Computed values

La$_{17}$Sc$_{15}$O$_{48}$ (P$\bar{1}$, no. 2)
functional: r²SCAN
formation enthalpy: -3.8 eV per atom

CsPbF3 (R3c)
functional: rev-vdW-DF2
D$_{calc}$: 5.91 g/cm³
formation energy ΔE$_{cp}$ relative to the most competing phases: -15 meV atom⁻¹
lab value: CsPbF3 (Pm-3m): density 6 g/cm³

CdGeO$_3$ (C2/c, no. 15)
functional: HSE
mean atomic volume: 13 Å³ per atom
lab value: volume 13.41 Å³/atom (diffraction)

AcCl$_3$ (P6$_3$/m, no. 176), gap: HSE06, wavelength: 589, thickness: 500
functional: an independent-particle absorption spectrum (r²SCAN, shifted to HSE06's gap)
calculated absorption onset relative to the band gap: 0.49 eV
polarization anisotropy of the absorption onset: 0.19 eV
optical absorption coefficient α at 589 nm: 0.00 per μm
theoretical maximum solar cell efficiency for a film 500 nm thick: 0.0 %
RI at 589 nm: 1.84
birefringence value (Δn) at λ = 589 nm: 0.032

Sr$_2$PdPtP$_2$ (Imm2, no. 44)
functional: PBEsol, Reuss's bound at 300 K
Reuss-averaged bulk modulus at 300 K (PBEsol): 86 GPa

RbBa$_3$Bi$_4$O$_{12}$ (R$\bar{3}$c, no. 167)
functional: r²SCAN, for the best-conducting or the mean polarisation
lowest plasmon energy ħω_p (highest-conductivity or averaged polarization): 1.78 eV

SnBrCl (Pnma, no. 62)
functional: r²SCAN+rVV10
D$_{calc}$: 4.36 g/cm³
cohesive energy (E$_{coh}$): 3.10 eV per atom

OsBe$_2$Si (F$\bar{4}$3m, no. 216)
functional: a sum over the Fermi surface (r²SCAN on HSE06's structure, without spin-orbit coupling)
⟨ħω_p⟩: 6.75 eV
min. plasma freq. over all directions: 6.75 eV
ħω_p (largest principal component): 6.75 eV
v$_F$ (rms): 6.90 10⁵ m/s
bulk resistivity times mean free path, ρ$_{0λ}$: 8.0 10⁻¹⁶ Ω m²
ρλ along the best axis: 8.0 10⁻¹⁶ Ω m²